First-principles data

Mn3Si (trimanganese silicide) (#221), lattice fixed to that of Mn3Ge / PBEsol+DMFT / long-time d-shell moment in the paramagnet (maximum over sites) 2.824 Bohr magnetons / largest instantaneous d-shell magnetic moment 3.193 Bohr magnetons
TiAgAl3 (#156), under an applied pressure of 10 GPa / DFT-PBEsol / density of states within about 0.2 eV of the Fermi energy 0.592 states/eV per atom
TaCo6Cu (#123) / DFT (r2SCAN) / net spin moment 0.94 μ_B/atom
Ti2CrCN2 (Fmm2), at 8 GPa / N12-SX / maximum site-projected spin moment 2.323 Bohr magnetons
ZrFeCoIn (#216) / PET-OMat-S (machine-learned potential) / longitudinal wave speed cL in a polycrystal 5.416 km s⁻¹ / polycrystalline transverse sound velocity 3.111 km s⁻¹ / θD from the mean sound velocity 413.9 K
Mg4ZnS4Se (P1) / DFT-PBEsol / electron effective mass 0.22 m_e
ZrNbO4 (#166) / optB86b-vdW / density of states within about 0.2 eV of the Fermi energy 1.033 states/eV per atom
full-Heusler Co2FeGa / DFT (LDA) / density of states within about 0.2 eV of the Fermi energy 0.400 states/eV per atom / mean carrier speed at the Fermi energy 4.607 10⁵ m/s / spin polarization near the Fermi level 9.27 % / shear modulus (VRH average) 97.48 GPa / E_Hill 257.0 GPa / C11 302.1 GPa
Ru2Al3 (#139) / CHGNet 0.3.0 (machine-learned potential) / V/N 13.9 Å³/atom
Pb3SnSe3Te (#38), (001) in-plane biaxial strain of -3% / CAM-B3LYP (remark: doubtful: the run may have ended in a false, metastable or unconverged electronic or spin state) / calculated lowest direct bandgap 0.867 eV
PbNiBiF (P4/nmm) / OFR2 / R(589 nm) 48.46 % / refractive index at a wavelength of 589 nm 2.976 / k (589 nm) 2.700 / refractive index at a wavelength of 193 nm 1.114 / k (193 nm) 1.885
CaCdTi4O8 (Amm2) / hybrid DFT (HSE06) / V/N 10.6 Å³/atom
YTeSe2O (#129), lattice fixed to that of LaTeSe2O / mBEEF / density of states within about 0.2 eV of the Fermi energy 0.149 states/eV per atom
Cu2ZnGeS2Se2 (#5) / DFT-PBEsol (remark: doubtful: the gap is so narrow that the bands may be crossed or inverted) / calculated band-gap energy 0.08 eV; vs experiment: Cu2ZnGeS2Se2 (alloy, I-4): band gap 1.69 eV (film, external quantum efficiency edge)
Ga2O6BrCl (R3m) / MACE-MPA-0 (machine-learned potential) (remark: doubtful: it relaxed to a cell whose proportions differ from the given one's by over 8%; without LO-TO splitting) / highest Γ-point phonon frequency 898 cm-1
AuPbBi (Fddd) / DFT (r2SCAN) / ΔHf 0.00 eV per atom
SrPb2Te3 (#164) / rVV10+SOC / bulk modulus B0 37 GPa
Sc5Ag4Zn (P4/mmm), -1.5% uniaxial strain along [110] / PET-OMAD-S (machine-learned potential) / E(ε) − E(0) 1.202 meV atom⁻¹ / uniaxial stress (tension positive) -1.331 GPa
Cr6NiPt (#200) / DFT-PBEsol / density of states within about 0.2 eV of the Fermi energy 1.496 states/eV per atom
Ta2W3Nb2 (R-3m) / DFT (LDA) / V/N 16.3 Å³/atom
LaCoSiP (#129) / hybrid DFT (HSE06) / net spin moment 0.15 μ_B/atom
La2PdZnP2O2 (#115) / MACE-MPA-0 (machine-learned potential) / C44 39.46 GPa / Poisson's ratio (Voigt–Reuss–Hill average) 0.292 / longitudinal wave speed cL in a polycrystal 4.724 km s⁻¹ / polycrystalline transverse sound velocity 2.561 km s⁻¹ / θD from the mean sound velocity 327.4 K
V2Al5Fe (#65) / MACE-MPA-0 (machine-learned potential) / V/N 14.1 Å³/atom
TiZnCu (P6/mmm) / DFT-PBEsol / calculated band-gap energy 0.00 eV